Crystal & Symmetry & System & Functional & Volume per atom [Å³/atom] & measured \\
\hline
PtSe & R3̄m & - & rev-vdW-DF2 & 19.9 & - \\
Tc₂FeGa₃ & P4/mmm & - & DFT (r2SCAN) & 13.8 & - \\
Sc₂Mn₃Al & C2 & - & DFT (r2SCAN) & 17.6 & - \\
ZrSnTe₄ & Cmc2₁ & - & DFT (r2SCAN) & 33.7 & - \\
Ti₃TaGa₂N₂ & P3m1 & - & DFT (r2SCAN) & 13.1 & - \\
ZnMnF₅ & C2/c & - & r²SCAN+U & 12.6 & - \\
ScSeS & P1̄ & - & r²SCAN+rVV10 & 21.1 & - \\
SrZn₂ & Imma & - & DFT (r2SCAN) & 23.3 & volume = 24.28 Å³/atom (diffraction) \\
Sm2MnTiO6 & P21/c & - & r²SCAN+U & 12.2 & volume = 12.14 Å³/atom (diffraction) \\
BaIn₂Bi & Cmcm & - & r²SCAN+rVV10 & 33.9 & - \\
ScAuGe & P63mc & - & DFT (r2SCAN) & 18.6 & volume = 18.34 Å³/atom (diffraction) \\
TaO & Pm3̄m & - & DFT (PBEsol) & 12.3 & TaO (Fm-3m): volume = 10.50 Å³/atom (diffraction) \\
LaScSb & I4/mmm & - & DFT (r2SCAN) & 29.0 & - \\
HgGeS & P2₁/m & - & r²SCAN+rVV10 & 24.3 & - \\
FeCo₃ & P6̄m2 & - & revTPSS & 10.6 & - \\
Pt₂SnSb₂Te & P2₁ & without spin polarization & DFT (r2SCAN) & 23.1 & - \\
SrCd₂Cl₆ & P3̄1m & - & r²SCAN+rVV10 & 27.0 & - \\
YTi₂O₅ & Pmn2₁ & - & r²SCAN+U & 12.8 & - \\
Sr₂OI₂ & Ibam & - & DFT (r2SCAN) & 32.2 & volume = 31.09 Å³/atom (173 K, diffraction) \\
TaFeAs & Pnma & - & DFT (r2SCAN) & 13.9 & - \\
Zr₂Rh₆B & Fm3̄m & - & DFT (r2SCAN) & 14.3 & - \\
Eu₂MgH₆ & P3̄m1 & - & DFT (r2SCAN) & 11.3 & - \\
YbPdIn & P6̄2m & - & DFT (r2SCAN) & 21.9 & - \\
ordered GeSe₀.₅S₀.₅ & Pmc2₁ & - & r²SCAN+rVV10 & 22.4 & - \\
K₄MnF₆ & R3̄c & - & r²SCAN+U & 17.0 & - \\
Mg₂Ni₉O₁₃ & Cm & - & DFT (r2SCAN) & 9.1 & - \\
AgNiCo₃O₈ & R3̄m & - & DFT (r2SCAN) & 11.4 & - \\
Hf3ZrO8 & I-42m & - & r²SCAN+rVV10 & 11.0 & - \\
BaAl₂Te₄ & P4/nbm & - & r²SCAN+rVV10 & 35.0 & volume = 34.77 Å³/atom (diffraction) \\
Ti₆AuIn & Pm3̄ & - & DFT (PBEsol) & 16.6 & - \\
Pt6Si5 & P21/m & - & DFT (r2SCAN) & 15.3 & - \\
NaCuS₂ & Cccm & - & DFT (r2SCAN) & 17.7 & - \\